Benchmark for Li3Sb (P63/mmc)

Lattice constant a. Calculations give 4.565 Å with LDA. Measurements give 4.708 Å (D0_18), 4.701 Å (α, hexagonal) and 4.7 Å (Na3As type).

Density. Calculations give 3.234 g/cm³ with LDA and 3.36 g/cm³ with HSE06+D3. Measurements give 2.96 g/cm³ (hexagonal, calculated from crystal structure) and 2.98 g/cm³ (α, X-ray density).

Volume. Calculations give 19.81 Å³/atom with PET-OMat-S (machine-learned potential), 17.62 Å³/atom with HSE06+D3 and 18.3 Å³/atom with LDA. Experiment gives 19.88 Å³/atom (diffraction).

Band gap. Calculations give 0.73 eV with HSE06+D3, 0.85 eV with HSE06@PBE, 0.34 eV with LDA, 0.34 eV with PBE+D3, 0.89 eV with LAK and 0.31 eV with PBE. In the lab it is 1.0 eV (hexagonal, n-type photocathode).

Lattice constant c. Calculations give 8.115 Å with LDA. In the lab it is 8.33 Å (DO18), 8.309 Å (α, Na3As type, high-temperature modification) and 8.31 Å (Na3As type).